{"compound": "strontium metaplumbate", "space_group": "R-3c", "system": "keeping the SrTiO3 lattice", "method": "HISS", "computed Eg [eV]": 3.50, "lab value": "unstrained SrPbO3 (Pnma): band gap 1.76 eV (optical)"}
{"compound": "CaAgGa6", "space_group": "P4/mmm", "system": "at 5 GPa", "method": "SevenNet-l3i5 (machine-learned potential)", "atomic volume [Å3/atom]": 19.0}
{"compound": "niobium(II) sulfide", "space_group": "P-6m2", "system": "+1% isotropic strain within the (10-10) plane", "method": "HSE06 hybrid DFT", "atomic volume [Å3/atom]": 15.4, "lab value": "unstrained NbS (P-6m2): volume 15.55 Å³/atom (diffraction)"}
{"compound": "TiPdGe", "space_group": "Pnma", "method": "SCAN", "mean density of states in a window of roughly ±0.4 eV centred on EF [states/eV per atom]": 0.412}
{"compound": "MgTi3Ru4", "space_group": "R-3m", "method": "r2SCAN meta-GGA", "elastic stiffness c33 [GPa]": 297.4, "elastic stiffness c44 [GPa]": 101.4, "Poisson's ratio (Hill)": 0.308, "longitudinal sound speed in the polycrystalline material [km s⁻¹]": 6.256, "polycrystalline transverse sound velocity [km s⁻¹]": 3.294, "θD from the mean sound velocity [K]": 450.6}
{"compound": "PbSnMgTe3", "space_group": "Imm2", "system": "+1% isotropic strain within the (100) plane", "method": "GW (G0W0@HSE06)", "computed direct band gap [eV]": 1.324}
{"compound": "K2Al3", "space_group": "I4/mmm", "system": "on the lattice of K2In3", "method": "HISS+SOC", "computed Eg [eV]": 0.68}
{"compound": "SrFeN2", "space_group": "Cmce", "method": "r2SCAN meta-GGA", "mean density of states in a window of roughly ±0.4 eV centred on EF [states/eV per atom]": 0.611}
{"compound": "vanadium digermanide", "space_group": "P6222", "method": "DFT (PBEsol)", "mean density of states in a window of roughly ±0.2 eV centred on EF [states/eV per atom]": 0.641, "energy relative to the MoSi2-type phase [meV atom⁻¹]": -42.00}
{"compound": "Mo5Ru3Ni2", "space_group": "Cm", "system": "at 10 GPa", "method": "r2SCAN meta-GGA", "a-axis lattice constant [Å]": 9.890, "b [Å]": 2.673, "lattice parameter c [Å]": 10.25, "mass density [g/cm³]": 11.05, "mean nearest-neighbor separation [Å]": 2.560}
{"compound": "InGa2NAs2", "space_group": "P3m1", "method": "HSE06 hybrid DFT", "mean density of states in a window of roughly ±0.4 eV centred on EF [states/eV per atom]": 0.083}
{"compound": "V2FeGa", "space_group": "Ama2", "method": "MACE-MPA-0 (machine-learned potential)", "lowest zone-center optical phonon frequency (negative if imaginary) [1/cm]": 104.3}
{"compound": "ScCuV2O7", "space_group": "C2", "method": "PBEsol+U", "hole conductivity effective mass (directional harmonic mean) [m_e]": 5.284}
{"compound": "CoPt5", "space_group": "C2/m", "method": "r2SCAN meta-GGA", "remark": "doubtful: it includes the strain energy of another functional's geometry", "enthalpy of formation [eV per atom]": -0.08}
{"compound": "C3H3ClN2O3", "space_group": "P21/m", "method": "rVV10", "Voigt–Reuss–Hill shear modulus [GPa]": 5.52, "E_VRH [GPa]": 14.56, "Poisson's ratio (Hill)": 0.319}
{"compound": "Ir3Sn4", "space_group": "C2/m", "method": "DFT (PBEsol)", "mean density of states in a window of roughly ±0.2 eV centred on EF [states/eV per atom]": 0.552}